Benchmark for Li3BN2 (P42/mnm)

Formation energy. Calculations give -0.836 eV/atom with GGA-PBE, -0.9 eV/atom with the RPA on formation and cohesion (on PBEsol's orbitals), -0.977 eV/atom with r2SCAN+rVV10, -0.865 eV/atom with HSE, -0.957 eV/atom with r²SCAN, -0.959 eV/atom with r2SCANh and -0.943 eV/atom with optB86b-vdW. Measurements give -534.5 kJ/mol, or -0.9233 eV/atom (formation enthalpy, high-temperature oxide melt drop solution calorimetry) and -534 kJ/mol, or -0.923 eV per atom (formation enthalpy, give or take 0.029).

Lattice constant a. Calculations give 4.626 Å with r²SCAN and 4.634 Å with GGA-PBEsol. Experiment gives 4.644 Å (diffraction).

Lattice constant c. Calculations give 5.142 Å with GGA-PBEsol and 5.147 Å with r²SCAN. Experiment gives 5.259 Å (single crystal, 295 K, single-crystal X-ray diffraction).

Volume. Calculations give 9.27 Å³/atom with r²SCAN, 9.21 Å³/atom with r2SCANh, 9.32 Å³/atom with the RPA on the volume (on PBEsol's orbitals), 9.24 Å³/atom with the RPA on the volume (on r2SCAN's orbitals), 9.435 Å³/atom with PET-OMat-S (machine-learned potential), 9.31 Å³/atom with optB86b-vdW, 9.21 Å³/atom with HSE, 9.45 Å³/atom with GGA-PBE, 9.18 Å³/atom with r2SCAN+rVV10, 9.14 Å³/atom with SOGGA, 8.768 Å³/atom with LDA and 9.202 Å³/atom with GGA-PBEsol. Experiment gives 9.45 Å³/atom (diffraction).